Ca3WO6 (P21/c), at 3 gigapascals by PET-MAD-S 1.6 (machine-learned potential) -> average volume per atom 13 A^3/atom [experimental value: Ca3WO6 (P21/c) at ambient pressure: volume = 12.91 Å³/atom (diffraction)]
BeSe2 (Pnnm), at 2 gigapascals by r2SCAN-L -> average volume per atom 17 A^3/atom
Zr2CdN (Cmcm) by HSE06 -> average volume per atom 17 A^3/atom
Pb2CdSn2S5 (R-3m), (0001) in-plane biaxial strain of -0.5% by HSE06 -> average volume per atom 24 A^3/atom